{"formula": "BaGd2Se4", "sg": "No. 227", "xc": "r2SCAN", "largest atom-resolved magnetic moment [μB]": 6.99, "net magnetization [T]": 0.00, "energetic preference for ferromagnetism over the lowest-lying alternative ordering [meV per magnetic atom]": -2}
{"formula": "YCrO3", "sg": "R3c", "xc": "r2SCAN+U", "enthalpy of formation [eV per atom]": -3.17}
{"formula": "LiZnFeF6", "sg": "No. 102", "xc": "r2SCAN+U", "enthalpy of formation [eV per atom]": -2.76}
{"formula": "Ag2CdHfTe4", "sg": "No. 111", "xc": "r2SCAN+rVV10", "average volume per atom [Å3/atom]": 33.6}
{"formula": "Rb2SiF6 (rubidium silicofluoride)", "sg": "No. 225", "xc": "r2SCAN", "enthalpy of formation [eV per atom]": -3.42, "measured": "formation enthalpy -678.4 kcal/mol (298 K)"}
{"formula": "demicheleite-(Br) (BiSBr)", "sg": "Pnma", "xc": "HSE06", "computed band gap E_g [eV]": 2.70, "measured": "band gap 1.88 eV (SbSI type)"}
{"formula": "ScAlSi", "sg": "No. 63", "case": "NSP calculation", "xc": "r2SCAN", "average volume per atom [Å3/atom]": 17.4}
{"formula": "Eu5Nb4O16(AsO4)", "sg": "No. 15", "xc": "r2SCAN", "density ρ [g cm⁻³]": 6.62, "energy above the convex hull of competing phases [meV/atom]": 7, "crystal binding energy relative to isolated atoms [eV per atom]": 6.19}
{"formula": "Ba2B5O9Cl", "sg": "No. 5", "xc": "G₀W₀@r2SCAN (with r2SCAN's spin-orbit coupling added)", "computed G0W0+SOC direct band gap [eV]": 8.09, "computed E_g,dir − E_g (G0W0+SOC) [eV]": 0.18}
{"formula": "Bi2O3 (bismuth sesquioxide)", "sg": "No. 36", "xc": "r2SCAN", "density ρ [g cm⁻³]": 9.39, "energy above the convex hull of competing phases [meV/atom]": 115, "crystal binding energy relative to isolated atoms [eV per atom]": 3.79, "measured": "Bi2O3 (P21/c): cohesive energy 1735.6 kJ/mol, or 3.5977 eV per atom (298 K, enthalpy of atomisation at 298.15 K); Bi2O3 (monoclinic, P21/c): density 9200 kg/m³"}
{"formula": "MnScAlO4", "sg": "No. 160", "xc": "r2SCAN+U, by a search for non-collinear orders", "net magnetisation with non-collinear spins allowed [μB per formula unit]": 0.00}
{"formula": "RbSnF3", "sg": "R3m", "xc": "rev-vdW-DF2", "density ρ [g cm⁻³]": 4.13, "energy above the convex hull of competing phases [meV/atom]": 65}
{"formula": "NaEuHf2O6", "sg": "No. 65", "xc": "the Hubbard-I limit (on PBEsol, with multiplets scaled to measurement)", "CT energy (filled bands → 4f) [eV]": 1.81, "Ln valence from DFT+Hubbard-I": 3}
{"formula": "K3Ni2O4(O2)", "sg": "No. 1", "xc": "r2SCAN", "average volume per atom [Å3/atom]": 18.1}
{"formula": "ilmenite-type NiMnO3", "xc": "r2SCAN+U", "density ρ [g cm⁻³]": 5.67, "energy above the convex hull of competing phases [meV/atom]": -43}
{"formula": "La2CuPO2", "sg": "No. 194", "xc": "PBE", "average volume per atom [Å3/atom]": 18.0}